DFT results

With DFT-PBE, we obtain for Ga4PAsSb2 [P1, No. 1] (ordering with Cm symmetry, 46% of pairs unlike) a lattice parameter a of 4.191 Å, a lattice constant b of 7.261 Å, a cell length c of 7.268 Å, a volumetric mass density of 5.003 g cm⁻³ and a mean nearest-neighbour distance of 2.492 Å.

With DFT (LDA), we obtain for demicheleite-(Br) (bismuth sulfobromide) (+2.4% [010] uniaxial strain) an electron effective mass m* of 0.40 m_0.

Calculations on carrollite (copper cobalt sulfide) ((001) biaxial strain, ε = +1.6%) with PET-OMat-S (machine-learned potential) yield a cell volume per atom of 15 A^3/atom. As measured, unstrained CuCo2S4 (Fd-3m) has a volume of 15.14 Å³/atom (diffraction).

With DFT-PBE, we obtain for CuCoSi4 [R-3m, No. 166] ((0001) biaxial strain, ε = +1.5%) a cell volume per atom of 14 A^3/atom.

With DFT-PBE, we obtain for VWSeTe3 [P3m1, No. 156] a calculated band gap of 0.0 eV.

Calculations on Cu2TiZr [Cm, No. 8] (+1% [001] uniaxial strain) with DFT-PBEsol yield a maximum first-shell bond length around titanium of 3.224 Å and an avg. transverse strain εT of -0.723 %.

Calculations on clinopyroxene magnesium metagermanate with DFT (LDA) yield a calculated minimum direct band gap of 2.674 eV. As measured, MgGeO3 (Pbca) has an optical gap of 5.68 eV (polycrystal, 295 K, diffuse reflectance).

With DFT-PBE, we obtain for tricobalt tetrasulfide [Fd-3m, No. 227] a lattice parameter a of 9.289 Å, a volumetric mass density of 5.055 g cm⁻³ and a mean nearest-neighbour distance of 2.165 Å. Measurements on Co3S4 (Fd-3m) find a = 9.42 Å (H1_1 (spinel type), diffraction) and a density of 4.86 g/cm³ (linneite, cubic).

With DFT-PBEsol, we obtain for B2 RuZr [Pm-3m, No. 221] a density of electronic states g(E) within roughly 0.2 eV on either side of the Fermi level of 0.297 states/eV per atom, an average vF of 6.346 10⁵ m/s, an orientationally averaged unscreened plasma frequency of 4.943 eV and a direction-averaged ρλ of 15.84 10⁻¹⁶ Ω m².

Calculations on ZnCdTe2 [P-4m2, No. 115] with DFT (LDA) yield a formation energy of -0.4 eV per atom.

Calculations on BiSbSeTe2 [Cm, No. 8] with HSE06@PBE yield a calculated band gap of 0.5 eV.

Calculations on VTa3Se10 [Cm, No. 8] with RPBE (remark: doubtful: it includes the strain energy of another functional's geometry) yield a formation energy of -0.3 eV per atom.

With DFT-PBE, we obtain for L12 GaFe3 (ferromagnetic (111) planes stacked antiferromagnetically) (remark: doubtful: it includes the strain energy of another functional's geometry) a ΔE relative to the FM-initialized calculation of 198.9 meV per Fe atom.

With PET-MAD-S 1.6+D3(BJ) (machine-learned potential), we obtain for Bi2Sb2Se3Te3 [Pm] (-1% biaxial strain in the (001) plane) an E_strained − E_unstrained of 1.156 meV per atom and a ⟨σ∥⟩ (tension positive) of -0.605 GPa.

Calculations on CaB2PtO6 [R-3, No. 148] with DFT-r2SCAN yield a calculated band gap of 2.6 eV.

With DFT (LDA), we obtain for FeSi-type BeAu a formation energy of -0.2 eV per atom.